Computed values

At the DFT-HSE06 level, the (010) surface of monoclinic LaCu2F6 (space group #12) (d_slab = 8.1 Å) shows a largest spin moment on one atom of 0.754 μB. At the DFT-HSE06 level, the (100) surface of inverse trirutile WV2O6 (d_slab = 9.3 Å) (remark: doubtful: the run may have ended in a false, metastable or unconverged electronic or spin state) shows a largest spin moment on one atom of 1.591 μB. At the DFT-HSE06 level, a neutral phosphorus vacancy defect (VP) in tetragonal TaPO5 (space group #129) (28-atom supercell) (remark: doubtful: differences from other cells or methods may come from unequal k-meshes, smearings or other settings) shows a largest spin moment on one atom of 0.992 μB. According to MGGAC, ruthenium replacing tantalum (RuTa) in orthorhombic Ta2O5 (space group #65) (1/8 substitution) (remark: doubtful: differences from other cells or methods may come from unequal k-meshes, smearings or other settings) has a largest spin moment on one atom of 2.026 μB. According to LDA+U, the (110) surface of orthorhombic VGaO3 (space group #63) (d_slab = 9.0 Å) (remark: not the ground state) has a largest spin moment on one atom of 1.842 μB. According to TM, a neutral phosphorus vacancy defect (VP) (site 1 of 3) in trigonal Ga6N2P3As (space group #156) (36-atom supercell) has a largest spin moment on one atom of 0.212 μB. At the HSEsol level, the (010) surface of monoclinic CaMnF6 (space group #12) (d_slab = 8.6 Å) shows a largest spin moment on one atom of 2.619 μB. According to DFT-PBEsol, a neutral chlorine vacancy defect (VCl) in rhombohedral TlO3Cl (space group #160) (35-atom supercell) (remark: doubtful: the cell's symmetry or starting geometry may have kept it from a lower structure) has a largest spin moment on one atom of 0.278 μB. According to PBE0, monoclinic Pt6Pd6S23Cl (space group #8) has a largest spin moment on one atom of 0.251 μB. According to DFT-PBEsol, cubic Rb2ReCl6 (space group #225) (remark: not the ground state) has a largest spin moment on one atom of 1.916 μB. According to AM05+U, NpOS (space group P4/nmm) has a largest spin moment on one atom of 3.260 μB. According to MS-B86bl, U4Te3O4 (space group I4/mmm) has a largest spin moment on one atom of 2.499 μB. At the DFT-PBEsol level, hafnium replacing yttrium (HfY) in rhombohedral Y6MoO12 (space group #148) (1/12 substitution) (remark: doubtful: two programs disagree under PBEsol) shows a largest spin moment on one atom of 0.531 μB. According to DFT-r2SCAN, the (010) surface of orthorhombic BaAg2VS4 (space group #23) (d_slab = 7.0 Å) has a largest spin moment on one atom of 0.988 μB. According to revTPSS, Cu2NiSnO4 (space group P2/m) has a largest spin moment on one atom of 1.577 μB. At the HSEsol level, the (11-20) surface of rhombohedral MgSc2MnO6 (space group #148) (d_slab = 7.9 Å) shows a largest spin moment on one atom of 2.733 μB. At the DFT-r2SCAN level, P substituting for O in Sr2OBr2 (space group Ibam) (1 in 6) (remark: doubtful: differences from other cells or methods may come from unequal k-meshes, smearings or other settings) shows a largest spin moment on one atom of 0.639 μB. According to vdW-DF-C09, orthorhombic W3ReS4Se4 (space group #25) (remark: doubtful: the smearing may have much effect on the result) has a largest spin moment on one atom of 0.000 μB. According to DFT-HSE06, antimony replacing molybdenum (Sb_Mo) (site 1 of 2) in trigonal Mo2V2S3Te5 (space group #156) (1/6 substitution) has a largest spin moment on one atom of 1.714 μB. According to r2SCAN+rVV10, tetragonal Li2VGeO5 (space group #129) has a largest spin moment on one atom of 0.775 μB. At the DFT-HSE06 level, ErCrO3 (space group Pnma) shows a largest spin moment on one atom of 2.974 μB. As measured, ErCrO3 (Pnma) has an ordered moment of 5.2 μB (for Er, 4.2 K). According to sX-LDA, a neutral S-on-Bi antisite in MnBiS2Cl (space group Pnma) (40-atom cell) (remark: not the ground state) has a largest spin moment on one atom of 4.691 μB. At the WC level, the (100) surface of tetragonal LaCoSb2 (space group #129) (d_slab = 6.5 Å) shows a largest spin moment on one atom of 1.327 μB. At the r2SCAN+rVV10 level, C substituting for O (site 1 of 2) in Rh2O3(II)-type Fe2O3 (space group Pbcn) (1 in 24) shows a largest spin moment on one atom of 3.988 μB. According to SCAN+rVV10, perovskite YVO3 (space group #62) has a largest spin moment on one atom of 1.825 μB. Experiment gives YVO3 (Pnma) an ordered moment of 1.72 μB (low-temperature perovskite phase (below 75 K), single crystal, for V, neutron diffraction magnetic refinement). According to DFT-r2SCAN, the (110) surface of cubic RbKMnF6 (space group #216) (d_slab = 5.9 Å) has a largest spin moment on one atom of 2.561 μB. At the DFT-HSE06 level, the (001) surface of tetragonal Cu4MnSe4 (space group #121) (d_slab = 11.1 Å) shows a largest spin moment on one atom of 4.100 μB. According to DFT-r2SCAN, UPd2S4 (space group C2/c) has a largest spin moment on one atom of 1.964 μB. At the DFT-HSE06 level, the (001) surface of wolframite-type FeVO4 (d_slab = 4.8 Å) (remark: not the ground state; doubtful: the result may have an error that comes from the set-up or the analysis) shows a largest spin moment on one atom of 3.924 μB. At the DFT-r2SCAN level, a neutral phosphorus vacancy defect (VP) (site 3 of 4) in monoclinic Al5P4Sb (space group #8) (50-atom supercell) shows a largest spin moment on one atom of 0.126 μB. According to DFT-PBEsol, phosphorus replacing carbon (PC) in monoclinic PbCO2Cl (space group #12) (1/8 substitution) (remark: doubtful: the cell's symmetry or starting geometry may have kept it from a lower structure) has a largest spin moment on one atom of 0.079 μB. According to DFT-r2SCAN, manganese replacing iron (MnFe) in trigonal Sr3HfFe2O9 (space group #164) (1/6 substitution) (remark: doubtful: the cells may differ in a second way, such as a distortion that only some of them made, so their differences needn't come from the stated change) has a largest spin moment on one atom of 3.594 μB.